TiRuNi2Si8 (P2/m), at 6 GPa | DFT-r2SCAN | DOS within ~0.4 eV of E_F 0.237 states/eV per atom
CaHgI3 (R3c) | PET-MAD-S 1.6 (machine-learned potential) | VRH shear modulus G 3.80 GPa | Young's modulus E in the Hill approximation 10.76 GPa | elastic tensor component C11 25.23 GPa | elastic tensor component C12 17.15 GPa | elastic tensor component C13 20.18 GPa | elastic tensor component C33 23.17 GPa
HfSiO4 (F-43m), -1% biaxial strain in the (111) plane | HSE06@PBE | computed E_g 6.4 eV; vs expt.: unstrained HfSiO4 (amorphous): band gap 6.0 eV
Cs4GaVAs4 (I222), -2.4% biaxial strain in the (010) plane | DFT-PBEsol | DOS within ~0.2 eV of E_F 0.174 states/eV per atom | maximum atom-resolved spin moment 0.007 μ_B | total energy per atom referenced to zero strain 4.971 meV per atom | mean in-plane stress (negative in compression) -0.966 GPa
ordered HfSn0.5Ge0.5O4 (Immm), +1% biaxial strain in the (100) plane, other dimensions held | DFT-r2SCAN | computed E_g^dir 2.582 eV
zinc germanium arsenide (R3m) | AM05 (remark: doubtful: it includes the strain energy of another functional's geometry) | formation energy -0.1 eV per atom; vs expt.: ZnGeAs2 (I-42d): formation enthalpy -73.2 kJ/mol
ordered Ba0.5Sr0.5Hf0.5Ti0.5O3 (P4/nmm) | CHGNet 0.3.0 (machine-learned potential) | volume per atom 14 Å³ per atom
TiMo3S8 (P-6m2), -3% biaxial strain in the (0001) plane | r2SCAN+D3(BJ) | unit-cell edge length a 3.108 angstrom | c-axis length 24.73 angstrom | density 4.751 g/cm^3 | nearest-neighbor distance averaged over all atoms 2.383 angstrom | minimum first-shell distance around Mo 2.386 angstrom | d_max from Mo to its first coordination shell 2.387 angstrom
nickel monoaluminide (R-3m), +4.5% biaxial strain in the (0001) plane | DFT-PBEsol | volume per atom 13 Å³ per atom; vs expt.: unstrained NiAl (Pm-3m): volume 11.96 Å³/atom (diffraction)
alpha-lead(II) oxide (P4/nmm) | PBE+D3(BJ) | density 9.212 g/cm^3 | nearest-neighbor distance averaged over all atoms 2.333 angstrom | unit-cell edge length a 4.015 angstrom | c-axis length 4.991 angstrom | average of the 4 shortest interatomic distances from the Pb site 2.333 angstrom; vs expt.: density 9350 kg/m³ (red, 298 K), a = 3.97 Å (tP4)
MoCo2B4 (Immm), -2% uniaxial strain along [001] | DFT (LDA) | DOS within ~0.2 eV of E_F 0.269 states/eV per atom | total energy per atom referenced to zero strain 5.899 meV per atom | applied uniaxial stress (σ > 0 for tension) -12.21 GPa
ordered InSe0.75S0.25 (P3m1) | PBE+D3(BJ) (remark: without LO-TO splitting) | highest phonon wavenumber at q = 0 (without LO–TO splitting) 258 1/cm
ordered Sn0.25Ge0.75O2 (C2/m), -0.5% uniaxial strain along [001] | rigid-ion Morse (force field) | total energy per atom referenced to zero strain 0.243 meV per atom | applied uniaxial stress (σ > 0 for tension) -1.516 GPa
ordered WSe1.25Te0.75 (Cm) | PET-OMAD-S+D3(BJ) (machine-learned potential) (remark: without LO-TO splitting) | highest phonon wavenumber at q = 0 (without LO–TO splitting) 300 1/cm
Y2InAlN4 (P2/m) | DFT-PBEsol | average of the 6 shortest interatomic distances from the In site 2.315 angstrom
C11b molybdenum disilicide, -0.75% biaxial strain in the (110) plane | DFT-PBE (remark: without LO-TO splitting) | highest phonon wavenumber at q = 0 (without LO–TO splitting) 437 1/cm; vs expt.: unstrained MoSi2 (I4/mmm): highest zone-centre phonon 440 cm⁻¹ (Raman scattering)
Cr2Te2O7 (Imma) | PBE+U | unit-cell edge length a 7.465 angstrom | length of lattice vector b 10.27 angstrom | c-axis length 7.361 angstrom
Cd3PAs (Cmme) | DFT-PBEsol | DOS within ~0.2 eV of E_F 0.177 states/eV per atom
moissanite-6H (silicon carbide), started as P63mc | MACE-MPA-0 (machine-learned potential) | energy per atom referenced to the P3m1 structure -0.63 meV per atom
TaMoCN (Pmm2) | SCAN | DOS within ~0.2 eV of E_F 0.108 states/eV per atom
lanthanum scandate (P3m1) | SevenNet-l3i5 (machine-learned potential) | lowest zone-centre optic mode frequency (negative when imaginary) 118.0 1/cm
rutile titanium dioxide | DFT-PBEsol | unit-cell edge length a 4.598 angstrom | c-axis length 2.947 angstrom | density 4.257 g/cm^3 | nearest-neighbor distance averaged over all atoms 1.947 angstrom | minimum first-shell distance around O 1.947 angstrom | d_max from O to its first coordination shell 1.979 angstrom; vs expt.: a = 4.585, c = 2.953 Å (rutile), density 4.24 g/cm³ (rutile)
Cr3Co3Ir2 (P-6m2), +1.6% biaxial strain in the (0001) plane | DFT (LDA) | unit-cell edge length a 5.156 angstrom | c-axis length 3.973 angstrom | density 13.02 g/cm^3 | nearest-neighbor distance averaged over all atoms 2.465 angstrom | minimum first-shell distance around Co 2.447 angstrom | d_max from Co to its first coordination shell 2.661 angstrom
molybdenum diselenide, freestanding sheet | Stillinger-Weber (force field) | lowest zone-centre optic mode frequency (negative when imaginary) 166.6 1/cm